Formula	Symmetry	System	measured	Functional	Remark	Result
Mo₂Nb₂SSe₇	P3m1	ε_[11̄00] = +1.6%, uniaxial	-	LDA	-	calculated band gap 0.00 eV
Al5P3Sb2	R3m	-	-	r2SCAN+D3(BJ)	-	calculated band gap 0.48 eV
Zn₅CdS₆	Cm	(100) in-plane biaxial strain of +0.8%	-	PBE	-	energy relative to the unstrained cell 0.781 meV/atom; mean in-plane stress, positive in tension 0.909 GPa
ordered InP₀.₄As₀.₆	R3m	-	-	SevenNet-0 (machine-learned potential)	-	lowest optical phonon at the zone centre (negative if imaginary) 30.91 cm⁻¹
Ni₂CoMn₂	I4mm	-	-	MACE-MPA-0 (machine-learned potential)	-	bulk modulus 187 GPa
iron palladium (FePd)	R3̄m	-	-	SevenNet-0 (machine-learned potential)	-	volume 13.8 Å³ per atom
GeBiSbTe4	C2/m	+2% biaxial strain in the (001) plane	-	PBE	-	longest distance from Bi to its first shell of neighbours 3.430 Å; strain normal to the (001) plane -1.549 %
FeMnBr₆	R3	-	-	r2SCAN	-	largest spin moment on one atom 3.855 μB
HFeO₂	Cmcm	-	a = 3.08, b = 12.5, c = 3.87 Å (295 K, on the paper's own axes)	PBEsol	not the ground state	lattice constant a 2.998 Å; lattice constant c 3.819 Å
SnGeSi2O8	P321	P321 order with 100% unlike pairs	-	PBE	doubtful: it includes the strain energy of another functional's geometry	energy relative to the P3 order -0.019 meV/atom
Zn4S2SeTe	P1	-	-	PBE	-	volume 23.2 Å³ per atom
SnTiS₄	P4̄m2	using the HfSnS₄ cell parameters	-	PBE	-	mean distance to the nearest neighbour 2.489 Å; mean distance from the Ti site to its 4 nearest neighbours 2.417 Å
ordered Sn₀.₂₅Ge₀.₇₅O₂	Immm	ε_[010] = +1.2%, uniaxial	-	PBEsol	-	volume 10.2 Å³ per atom
MgZnO2	R-3m	+1.2% biaxial strain in the (0001) plane	-	PBEsol	-	volume 9.7 Å³ per atom
InSc₆N₇	R3̄m	-	-	MACE-MPA-0 (machine-learned potential)	-	bulk modulus 185 GPa
sodium monoxide (Na₂O)	Pn3̄m	using the Ag₂O cell parameters	-	HSEsol	-	calculated band gap 2.03 eV
ordered MgS₀.₅Se₀.₅	R3m	-	-	SCAN	-	calculated smallest direct gap 3.418 eV
MnZn₂O₄	P4₁22	-	-	PBE+U	-	lattice constant a 6.021 Å; lattice constant c 8.378 Å
ordered Zr₀.₅Ti₀.₅S₂	P3̄m1	(0001) biaxial strain, ε∥ = +3%, ε⊥ = 0	-	PBE+D3(BJ)	-	calculated smallest direct gap 0.211 eV
WNbO₅	I4mm	-	-	PBE	-	density of states within about 0.2 eV of the Fermi level 0.268 states/eV per atom
CdSc2S4	Aem2	-	-	PBE	doubtful	mean electron mass 1.36 electron masses
BaK₂Si₄	Ima2	-	-	PBEsol	doubtful: it includes the strain energy of another functional's geometry	energy of formation -0.23 eV per atom
ordered InSe₀.₇₅S₀.₂₅	Pm3̄m	-	-	r2SCAN	-	volume 24.6 Å³ per atom
ordered Sn₀.₂₅Ge₀.₃₇₅Si₀.₃₇₅	Cm	-	-	GLLB-SC	-	hole mass (harmonic mean over directions) 0.107 m_e